First-principles data

1. orthorhombic Nb₃V₃SnGe (Pmm2): DFT (PBE) cell parameter a 5.091 Å, b-axis length 5.135 Å, unit cell dimension c 4.997 Å, D_calc 7.917 g/cm3, nearest-neighbor distance averaged over all atoms 2.529 Å, shortest bond length from Sn to its first coordination sphere 2.828 Å
2. monoclinic SrHfTa₂O₈ (Cm), -0.75% biaxial strain in the (001) plane: DFT (PBEsol) cell parameter a 14.97 Å, b-axis length 3.836 Å, unit cell dimension c 5.586 Å, D_calc 7.870 g/cm3, nearest-neighbor distance averaged over all atoms 1.981 Å, shortest bond length from O to its first coordination sphere 1.856 Å
3. tetragonal KBa₄Sb₃O (I4/mcm): DFT (PBE) cell parameter a 8.933 Å, unit cell dimension c 16.74 Å, D_calc 4.823 g/cm3, nearest-neighbor distance averaged over all atoms 2.877 Å; vs experiment: a = 8.824, c = 16.594 Å
4. orthorhombic Al₂B₂N₃P (Pmm2): PBE+D3(BJ) cell parameter a 2.987 Å, b-axis length 6.643 Å, unit cell dimension c 5.236 Å, D_calc 2.375 g/cm3, nearest-neighbor distance averaged over all atoms 1.678 Å